{"formula": "ordered Ga0.8Al0.2As0.2P0.2Sb0.6", "sg": "P1, No. 1", "case": "ordered, space group P1, 80% unlike pairs", "xc": "DFT-r2SCAN", "formation enthalpy [eV atom⁻¹]": -0.32}
{"formula": "FeBiO3", "sg": "R3m, No. 160", "xc": "vdW-DF-C09", "remark": "doubtful: it includes the strain energy of another functional's geometry", "formation enthalpy [eV atom⁻¹]": -1.38}
{"formula": "YNbO4", "sg": "P4/nbm", "xc": "DFT-PBE", "remark": "doubtful: it includes the strain energy of another functional's geometry", "formation enthalpy [eV atom⁻¹]": -3.19}
{"formula": "BiSBr", "sg": "Pmmn, No. 59", "xc": "rev-vdW-DF2", "formation enthalpy [eV atom⁻¹]": -0.69, "expt.": "BiSBr (Pnma): formation enthalpy = -168.2 kJ/mol (powder, 298 K, decomposition pressure measurements)"}
{"formula": "NaGaTe2", "sg": "I4/mcm", "xc": "DFT-PBE", "remark": "doubtful: it includes the strain energy of another functional's geometry", "formation enthalpy [eV atom⁻¹]": -0.58}
{"formula": "NbZr2HfSi4", "sg": "Pmmm, No. 47", "xc": "DFT-PBEsol", "remark": "doubtful: it includes the strain energy of another functional's geometry", "formation enthalpy [eV atom⁻¹]": -0.56}
{"formula": "InAlN2", "sg": "P3m1", "xc": "DFT-PBEsol", "formation enthalpy [eV atom⁻¹]": -0.62}
{"formula": "SnSi2Ge3", "sg": "I-4m2, No. 119", "xc": "SCAN", "remark": "doubtful: it includes the strain energy of another functional's geometry", "formation enthalpy [eV atom⁻¹]": 0.08}
{"formula": "MoZrN2", "sg": "P-3m1, No. 164", "xc": "DFT-PBEsol", "formation enthalpy [eV atom⁻¹]": -1.09}
{"formula": "Ge2Sb2Te5", "sg": "Cm, No. 8", "xc": "MACE-MPA-0 (machine-learned potential)", "formation enthalpy [eV atom⁻¹]": -0.10, "expt.": "Ge2Sb2Te5 (layered tetradymite-like, P-3m1): formation enthalpy = -96.16 kJ/mol (298 K, silver-saturated, extrapolated from 455-505 K, EMF of galvanic cells)"}
{"formula": "CdHgCu4Si2Se8", "sg": "Pm", "xc": "DFT-PBE", "remark": "doubtful: it includes the strain energy of another functional's geometry", "formation enthalpy [eV atom⁻¹]": -0.32}
{"formula": "AlPdLi2", "sg": "F-43m, No. 216", "xc": "DFT-r2SCAN", "formation enthalpy [eV atom⁻¹]": -0.52}
{"formula": "InGa2P2As", "sg": "Imm2", "xc": "DFT (LDA)", "formation enthalpy [eV atom⁻¹]": -0.30}
{"formula": "RuLaCa2O6", "sg": "R-3, No. 148", "xc": "RPBE", "remark": "not the ground state", "formation enthalpy [eV atom⁻¹]": -2.39}
{"formula": "ordered Sn0.25Si0.25Ge0.5", "sg": "P3m1, No. 156", "case": "ordered, space group P3m1, 33% unlike pairs", "xc": "LAK", "remark": "doubtful: it includes the strain energy of another functional's geometry", "formation enthalpy [eV atom⁻¹]": 0.14}
{"formula": "WTiCs2I6", "sg": "P-3m1, No. 164", "xc": "PET-MAD-S 1.6 (machine-learned potential)", "formation enthalpy [eV atom⁻¹]": -0.92}